Computed values

We ran GFN1-xTB (tight binding) on orthorhombic W2MoVS8 (space group Pmm2, orthorhombic) (biaxially strained by +1.5% in the (010) plane, cell otherwise fixed) and found that its D(E) averaged from about 0.4 eV below to about 0.4 eV above E_F is 0.411 states/eV per atom, its strain energy is 4.373 meV atom⁻¹ and its average in-plane stress (tensile positive) is 2.583 GPa. When tetragonal TiTaCN (space group P4/mmm, tetragonal) is calculated with revPBE, the D(E) averaged from about 0.2 eV below to about 0.2 eV above E_F is 0.354 states/eV per atom and the Fermi velocity averaged over the Fermi surface is 7.760 10⁵ m/s. When trigonal MgSi2 (space group P-3m1, trigonal) is calculated with GGA-PBE, the V/N is 19.4 Å³/atom. When rhombohedral Bi2Te3 (space group R-3m, rhombohedral) (under biaxial strain of +2.4% in the (0001) plane) is calculated with PBE+D3(BJ), the V/N is 34.3 Å³/atom. In the lab, unstrained Bi2Te3 (R-3m) shows a volume of 33.87 Å³/atom (diffraction).